Computed values

Q: What does MACE-MPA-0 (machine-learned potential) give for monoclinic RbInI4O12 in #5?
A: The volume is 19.3 Å3/atom.

Task: estimate the PET-MAD-S 1.6 (machine-learned potential) result for tetragonal WPd7 in #139 (under an applied pressure of 1.5 GPa).
Answer: volume 14.8 Å3/atom

Q: What does rSCAN give for L12 TiPd3 (-2.4% strain applied along the [111] axis)?
A: The volume is 14.6 Å3/atom.
Experimentally, unstrained TiPd3 (Pm-3m) has a volume of 13.94 Å³/atom (diffraction).

Q: What does CHGNet 0.3.0 (machine-learned potential) give for trigonal LaOsSbO6 in #149?
A: The volume is 14.2 Å3/atom.

Task: estimate the PET-MAD-S 1.6 (machine-learned potential) result for orthorhombic InSb in #63.
Answer: volume 28.7 Å3/atom
Experiment gives InSb (F-43m) a volume of 33.98 Å³/atom (diffraction).

Q: What does SCAN+rVV10 give for trigonal Zn2In2S2Se3 in #164?
A: The volume is 23.2 Å3/atom.

Q: What does PET-OMat-S (machine-learned potential) give for orthorhombic Nb2Pt2GeSi in #26?
A: The volume is 15.9 Å3/atom.

Task: estimate the PBEsol result for LaZnAl2Sn in I4mm.
Answer: volume 21.5 Å3/atom

Task: estimate the PBEsol result for tetragonal Zn2HgS2Te in #119 (under an applied pressure of 3 GPa).
Answer: volume 23.0 Å3/atom

Q: What does PBEsol give for SnSe2 in Fd-3m?
A: The volume is 26.4 Å3/atom.
Experimentally, SnSe2 (P-3m1) has a volume of 25.73 Å³/atom (diffraction).

Task: estimate the PBEsol result for trigonal HfV3Al2C2 in #156.
Answer: volume 12.9 Å3/atom

Q: What does PBEsol give for Ru3Co2 in I4/mmm (-2.4% uniaxial strain along [001])?
A: The volume is 12.1 Å3/atom.